First-principles data

Compound & Symmetry & System & Method & Remark & Result & measured \\
\hline
GaZr₂N & R3̄m, no. 166 & in the Ti₂GaN lattice & PBEsol & - & softest optical mode frequency at q = 0 (negative if unstable) 170.0 cm⁻¹ & - \\
MgCaSi₂P₄ & I4̄, no. 82 & - & r²SCAN & - & formation energy from the elements -0.61 eV atom⁻¹ & - \\
ZrCaB₄ & P6/mmm, no. 191 & - & HSE06 & - & formation energy from the elements -0.61 eV atom⁻¹ & - \\
K₂I₃Cl & P1̄, no. 2 & - & PBEsol & - & B_0 9 GPa & - \\
CaIr2SiGe & I4mm & +1% biaxial strain in the (100) plane & PBEsol & without LO-TO splitting & highest optical phonon frequency at Γ 401 cm⁻¹ & - \\
BiCu₂LaO₂S₂ & P4mm, no. 99 & - & MS-B86bl & - & average volume per atom 16.6 Å³ per atom & - \\
MoSrF₆ & C2/m, no. 12 & (100) in-plane biaxial strain of +1.5% & PBEsol & - & average volume per atom 14.5 Å³ per atom & - \\
LuZnPO & R-3m & - & MACE-MPA-0 (machine-learned potential) & - & average volume per atom 16.0 Å³ per atom & - \\
Rb2Mg3GeP4 & C222 & - & PBEsol+D3(BJ) & - & formation energy from the elements -0.53 eV atom⁻¹ & - \\
LaTa2Ge2 & I4/mmm & - & LDA & - & theoretical band gap 0.00 eV & - \\
MgZnTe2 & R3m & - & PBEsol & - & theoretical band gap 1.30 eV & - \\
Rb2TeO4 & I4/mmm & - & MACE-MPA-0 (machine-learned potential) & - & VRH shear modulus G 33.43 GPa; E_Hill 83.29 GPa; C11 137.5 GPa; C12 27.46 GPa; C13 21.60 GPa; C33 87.63 GPa & - \\
TiCsO₆Cl & P312, no. 149 & (0001) in-plane biaxial strain of -2.4% & r2SCAN-L & - & theoretical min. direct gap 1.517 eV & - \\
Heusler GaMnCo₂ & - & (111) in-plane biaxial strain of -2% & PET-OMat-S (machine-learned potential) & - & E_strain 13.65 meV per atom; mean in-plane stress σ_∥ (positive = tensile) -9.976 GPa & - \\
CsCaLaI6 & P312 & - & vdW-DF3-opt1 & doubtful: it relaxed to a cell whose proportions differ from the given one's by over 8% & m_e* 3.19 m0 & - \\
FeRhSrB₂ & I4̄m2, no. 119 & - & HISS & - & theoretical band gap 0.00 eV & - \\
tricalcium silicate (Ca₃SiO₅) & P4̄3m, no. 215 & - & rigid-ion Morse (force field) & without LO-TO splitting & highest optical phonon frequency at Γ 949 cm⁻¹ & - \\
AlSiTe3 & C2/m & - & r2SCAN+rVV10 & - & shortest Al nearest-neighbour distance 2.830 Å; longest Al–neighbour distance in the first coordination sphere 2.843 Å & - \\
Ba₄SiGe & R3̄m, no. 166 & - & PET-OMAD-S (machine-learned potential) & without LO-TO splitting & highest optical phonon frequency at Γ 170 cm⁻¹ & - \\
SnTlScBr₆ & P312, no. 149 & uniaxially strained by +0.75% along [11̄00] & PBEsol & - & average volume per atom 34.9 Å³ per atom & - \\
AgAuCa & Imma, no. 74 & - & MACE-MPA-0 (machine-learned potential) & - & average volume per atom 22.2 Å³ per atom & - \\
In₂PSb & C2/m, no. 12 & - & PBEsol & - & average volume per atom 23.8 Å³ per atom & - \\
AlMoNb & Imma, no. 74 & - & PET-OMat-S (machine-learned potential) & - & softest optical mode frequency at q = 0 (negative if unstable) 97.28 cm⁻¹ & - \\
AuCa₄ & Pm3̄m, no. 221 & - & MS2 & - & formation energy from the elements -0.26 eV atom⁻¹ & - \\
Ra₂Rb₂SO₂ & C2/m, no. 12 & - & PBEsol & doubtful & static dielectric constant ε_0 11.4 & - \\
AgTi₂ & I4/mmm, no. 139 & uniaxially strained by -1.5% along [001] & WC & - & average volume per atom 16.7 Å³ per atom & - \\
Pt₅W & P6̄2m, no. 189 & at 4.5 GPa & HSE06 & - & average volume per atom 14.9 Å³ per atom & - \\
AuAg₂Pd₆Mg₃ & C2/m, no. 12 & - & r²SCAN & without LO-TO splitting & highest optical phonon frequency at Γ 241 cm⁻¹ & - \\
HfO2 & P42/nmc & at 5 GPa & HSE06 & - & theoretical band gap 6.38 eV & HfO2 (monoclinic, P21/c) at ambient pressure: band gap 6.0 eV (approximate) \\
3R-niobium disulfide & - & shear strain of +1.5% between the [112̄0] and [11̄00] directions & HSE06+D3(BJ) & without LO-TO splitting & highest optical phonon frequency at Γ 412 cm⁻¹ & unstrained NbS2 (3-layer polytype, R3m): highest zone-centre phonon 450 cm⁻¹ (Raman spectroscopy) \\
VZnAgO₄ & I4̄, no. 82 & - & LDA & - & average volume per atom 14.4 Å³ per atom & - \\
ZrSc₂CaO₆ & R3, no. 146 & shear strain of +2.4% between the [112̄0] and [0001] directions & HSE06 & - & theoretical band gap 6.10 eV & - \\